Q: What does GGA-PBE give for MgCd2Zn2O5 (C2/m) (-0.75% uniaxial strain along [100])?
A: The calculated smallest valence-to-conduction band gap at the same k-point is 1.399 eV.

Q: What does GGA-PBEsol give for hexagonal diamond Si (+3% biaxial strain parallel to (0001))?
A: The calculated smallest valence-to-conduction band gap at the same k-point is 0.445 eV.
As measured, unstrained Si (phase not stated) has a smallest direct gap of 3.4 eV (4.2 K, at Γ point).

Q: What does GGA-PBEsol give for an ultrathin sheet of zinc tungsten oxide (ZnWO4)?
A: The calculated smallest valence-to-conduction band gap at the same k-point is 3.698 eV.

Task: estimate the HSE06 result for a sheet of Mo2SeTe3 (+0.5% uniaxial strain along a shortest lattice vector).
Answer: calculated smallest valence-to-conduction band gap at the same k-point 1.627 eV

Q: What does RPBE give for ZrSi2O6 (C222)?
A: The calculated smallest valence-to-conduction band gap at the same k-point is 5.127 eV.

Q: What does HSE06@PBE give for rock-salt NaCl (Fm-3m) (+3% [111] uniaxial strain)?
A: The calculated smallest valence-to-conduction band gap at the same k-point is 6.379 eV.
Experiment gives unstrained NaCl (NaCl type, Fm-3m) a band gap of 8.5 eV.

Task: estimate the GGA-PBEsol result for chalcopyrite ZnSiAs2 (-1% biaxial strain parallel to (001)).
Answer: calculated smallest valence-to-conduction band gap at the same k-point 1.149 eV
Experiment gives unstrained ZnSiAs2 (chalcopyrite, I-42d) a smallest direct gap of 2.12 eV (300 K, A transition, pseudodirect material).

Task: estimate the HSE06@PBE result for ordered SnS1.25Se0.75 (R3m) (-1.6% biaxial strain parallel to (0001)).
Answer: calculated smallest valence-to-conduction band gap at the same k-point 1.047 eV
Measurements on unstrained SnS1.25Se0.75 (alloy, P-3m1) find an optical gap of 1.71 eV (300 K, piezoreflectance).

Q: What does r²SCAN give for PbZnTe2 (R3m)?
A: The calculated smallest valence-to-conduction band gap at the same k-point is 1.700 eV.

Task: estimate the GGA-PBE result for AlNO4 (P6_3mc).
Answer: calculated smallest valence-to-conduction band gap at the same k-point 4.299 eV

Task: estimate the GGA-PBEsol result for sodium tantalum sulfide (NaTaS3) (R3m) (external pressure of 2 GPa) (remark: doubtful: the gap is so narrow that the bands may be crossed or inverted).
Answer: calculated smallest valence-to-conduction band gap at the same k-point 1.340 eV

Task: estimate the HSE06@PBE result for Na3SbS4 (I-43m) (+2% [111] uniaxial strain, lateral dimensions fixed).
Answer: calculated smallest valence-to-conduction band gap at the same k-point 2.991 eV